{"compound": "Li2VCrO4", "space_group": "C2/m", "system": "+1.5% uniaxial strain along [001]", "method": "PBE", "net magnetic moment [μB per atom]": 0.00}
{"compound": "monoclinic PtCrO2", "space_group": "C2/m, #12", "system": "(010) in-plane biaxial strain of +2%", "method": "PBEsol", "longest distance from O to its first shell of neighbours [Å]": 2.037, "strain normal to the (010) plane [%]": -1.746}
{"compound": "tungsten disulphide", "system": "freestanding sheet", "method": "PBEsol", "mean distance to the nearest neighbour [Å]": 2.399, "height between the outermost atoms [Å]": 3.134, "lattice constant a [Å]": 3.146, "mean distance from the W site to its 6 nearest neighbours [Å]": 2.399}
{"compound": "Hf2Au", "space_group": "I4/mmm", "system": "-2.25% uniaxial strain along [100]", "method": "revTPSS", "volume [Å³ per atom]": 19.7, "experimental value": "unstrained Hf2Au (I4/mmm): volume = 20.19 Å³/atom (diffraction)"}
{"compound": "ZrPtS2Se2", "system": "sheet, +4.5% uniaxial strain along a shortest lattice vector", "method": "r2SCAN", "hole mass (harmonic mean over directions) [m_e]": 0.600, "energy relative to the unstrained cell [meV/atom]": 18.45, "uniaxial stress, positive in tension [N/m]": 3.492}
{"compound": "Ga2Al2P3As", "space_group": "Pm", "system": "+3.6% uniaxial strain along [100]", "method": "PBE+D3(BJ)", "calculated smallest direct gap [eV]": 1.325}
{"compound": "tetragonal VAu4O4", "space_group": "I-4, #82", "system": "constrained to the Ag4VO4 lattice", "method": "PBEsol", "mean distance to the nearest neighbour [Å]": 1.932, "mean distance from the Au site to its 3 nearest neighbours [Å]": 2.338}
{"compound": "orthorhombic VHf11O24", "space_group": "Pmm2, #25", "method": "PBE", "volume [Å³ per atom]": 11.3}
{"compound": "Cu4WO4", "space_group": "I4/mmm", "method": "MACE-MPA-0 (machine-learned potential)", "bulk modulus [GPa]": 123}
{"compound": "trigonal Zn3S2Se", "space_group": "P3m1, #156", "system": "(11-20) in-plane biaxial strain of -2.4%", "method": "PET-MAD-S 1.6 (machine-learned potential)", "volume [Å³ per atom]": 20.0}
{"compound": "orthorhombic TaBiSr2O6", "space_group": "Pmm2, #25", "method": "PBE", "remark": "doubtful", "hole mass (harmonic mean over directions) [m_e]": 1.047}
{"compound": "rhombohedral GeCrTe3", "space_group": "R-3, #148", "system": "(0001) in-plane biaxial strain of -1%", "method": "PBE+D3(BJ)", "strain normal to the (0001) plane [%]": 1.078}
{"compound": "trigonal Sn2AuPt", "space_group": "P-3m1, #164", "method": "r2SCAN", "remark": "doubtful: it includes the strain energy of another functional's geometry", "formation energy [eV per atom]": -0.37}
{"compound": "orthorhombic MoW2TaP4", "space_group": "Pmm2, #25", "method": "PBE", "lattice constant a [Å]": 3.260, "lattice constant b [Å]": 6.471, "lattice constant c [Å]": 5.657, "density [g/cm³]": 10.69, "mean distance to the nearest neighbour [Å]": 2.470, "shortest distance from W to its first shell of neighbours [Å]": 2.473}
{"compound": "tin monoselenide", "system": "freestanding sheet", "method": "PBEsol", "lattice constant a [Å]": 4.238, "lattice constant b [Å]": 4.242, "mean distance to the nearest neighbour [Å]": 2.687, "height between the outermost atoms [Å]": 2.704}
{"compound": "rhombohedral Cr2Co2BaO8", "space_group": "R-3, #148", "method": "PBE+U", "lattice constant a [Å]": 4.891, "lattice constant c [Å]": 24.08}
{"compound": "monoclinic Ta7ZrC8", "space_group": "P2/m, #10", "system": "at 7.5 gigapascals", "method": "PBEsol", "density of states within about 0.4 eV of the Fermi level [states/eV per atom]": 0.305}
{"compound": "WMoSi4", "space_group": "C2/m", "method": "rev-vdW-DF2", "calculated band gap [eV]": 0.00}
{"compound": "orthorhombic ordered RuGe0.5Si0.5", "space_group": "Pmn2_1, #31", "method": "PBEsol", "density of states within about 0.2 eV of the Fermi level [states/eV per atom]": 0.705}
{"compound": "tetragonal Pt2NCl", "space_group": "P4_2, #77", "method": "PBEsol", "density of states within about 0.4 eV of the Fermi level [states/eV per atom]": 0.619}
{"compound": "In2PI", "space_group": "R3m", "system": "at 2 GPa", "method": "PBE+D3(BJ)", "calculated smallest direct gap [eV]": 1.223}
{"compound": "face-centered cubic platinum", "method": "PBE", "density of states within about 0.2 eV of the Fermi level [states/eV per atom]": 1.883, "mean Fermi velocity [10⁵ m/s]": 4.055, "shear modulus (Hill average) [GPa]": 56.36, "Young's modulus (Hill average) [GPa]": 157.3, "elastic constant C11 [GPa]": 310.7, "elastic constant C12 [GPa]": 221.3, "experimental value": "shear modulus = 64 GPa (approximate, depends on sample preparation), Young's modulus = 168 GPa (fcc), C11 = 346.7 GPa (single crystal, 300 K), C12 = 250.7 GPa (cubic, single crystal)"}
{"compound": "orthorhombic BaF2", "space_group": "Pnma", "method": "PBEsol", "hole mass (harmonic mean over directions) [m_e]": 2.146}
{"compound": "tetragonal NiPtScSi2", "space_group": "I4mm, #107", "method": "PBEsol", "density of states within about 0.2 eV of the Fermi level [states/eV per atom]": 0.476}
{"compound": "GeMoCSn", "space_group": "R3m", "method": "LDA", "formation energy [eV per atom]": 0.59}
{"compound": "FePt2Ni", "space_group": "Cmmm", "method": "CHGNet 0.3.0 (machine-learned potential)", "volume [Å³ per atom]": 13.5}
{"compound": "trigonal Zn3SSe2", "space_group": "P3m1, #156", "system": "+1% uniaxial strain parallel to [1-100]", "method": "PET-OMat-S+D3(BJ) (machine-learned potential)", "volume [Å³ per atom]": 21.7}
{"compound": "rhombohedral ordered YSc0.5In0.5N2", "space_group": "R3m, #160", "system": "(0001) in-plane biaxial strain of -1.5%", "method": "PBEsol", "hole mass (harmonic mean over directions) [m_e]": 0.417, "energy relative to the unstrained cell [meV/atom]": 7.677, "mean in-plane stress, positive in tension [GPa]": -6.326}
{"compound": "tetragonal Ag5FCl4", "space_group": "I4/mmm, #139", "method": "PBEsol", "volume [Å³ per atom]": 20.4}
{"compound": "orthorhombic iron monoboride", "space_group": "Pnma, #62", "system": "+2.4% uniaxial strain parallel to [010]", "method": "WC", "density of states within about 0.2 eV of the Fermi level [states/eV per atom]": 0.809, "spin polarisation near the Fermi level [%]": -78.98, "largest spin moment on one atom [μB]": 1.147, "experimental value": "unstrained FeB (Pnma): ordered moment = 1.1 μB (for Fe, 4 K, magnetisation)"}
{"compound": "cubic spinel zinc indate", "method": "PBEsol", "density [g/cm³]": 6.688, "mean distance to the nearest neighbour [Å]": 2.068, "lattice constant a [Å]": 8.934, "mean distance from the In site to its 6 nearest neighbours [Å]": 2.184}
{"compound": "trigonal ordered In0.125Ga0.875Se0.875S0.125", "space_group": "P3m1, #156", "method": "PET-OMAD-S+D3(BJ) (machine-learned potential)", "formation energy [eV per atom]": -0.52}